Task: estimate the PBEsol result for CoNiGeSi (space group No. 4).
Answer: N(E) within ~0.2 eV of EF 0.447 states/eV per atom

Q: What does PBEsol give for Ga4Al2N3P3 (space group Cm) (-4.5% biaxial strain in the (100) plane)?
A: The average volume per atom is 14.4 Å3/atom.

Task: estimate the PET-OMat-S+D3(BJ) (machine-learned potential) result for Al3BN4 (space group Cmc21).
Answer: formation energy per atom -1.32 eV per atom

Q: What does PET-MAD-S 1.6 (machine-learned potential) give for Ge2Sn9C (space group No. 156) (remark: without LO-TO splitting)?
A: The maximum zone-center phonon frequency (no LO-TO splitting) is 549 cm⁻¹.

Q: What does PET-OMat-S (machine-learned potential) give for Ag (space group Cmcm)?
A: The average volume per atom is 18.8 Å3/atom.
Experiment gives Ag (Fm-3m) a volume of 17.06 Å³/atom (diffraction).

Task: estimate the SevenNet-0 (machine-learned potential) result for In3AlO6 (space group No. 146).
Answer: G_VRH 64.16 GPa, Hill Young's modulus EH 169.8 GPa, elastic modulus C11 278.1 GPa, elastic modulus C12 141.5 GPa, elastic modulus C13 103.7 GPa and elastic modulus C33 212.4 GPa

Q: What does PBE give for Sr3Ru2SnO9 (space group P4/mmm) (+2% biaxial strain in the (110) plane)?
A: The cell length a is 4.030 angstrom, the lattice constant c is 12.32 angstrom, the crystal density is 6.043 g/cc, the mean nearest-neighbour (NN) spacing is 2.169 angstrom, the shortest Ru–neighbor distance in the first coordination shell is 1.990 angstrom and the maximum first-shell Ru–neighbour separation r_max is 2.027 angstrom.

Task: estimate the vdW-DF-C09 result for Hf2ZrWC4 (space group No. 12).
Answer: N(E) within ~0.2 eV of EF 0.305 states/eV per atom

Task: estimate the r2SCAN result for Mo4AlCP2 (space group No. 164).
Answer: average volume per atom 14.1 Å3/atom

Task: estimate the PET-OMat-S (machine-learned potential) result for Sc4GaN5 (space group No. 12) (+1% equibiaxial strain in (100)).
Answer: average volume per atom 11.4 Å3/atom

Q: What does PBEsol give for Sr2Mn2O5 (space group No. 55) (remark: not the ground state)?
A: The average volume per atom is 12.5 Å3/atom.
In the lab, Sr2Mn2O5 (Pbam) shows a volume of 12.58 Å³/atom (diffraction).

Task: estimate the PBE result for Nb (space group No. 225) (remark: doubtful: the cell is unstable against strain in DFT).
Answer: elastic modulus C11 -17.53 GPa, elastic modulus C12 255.6 GPa and elastic modulus C44 -51.60 GPa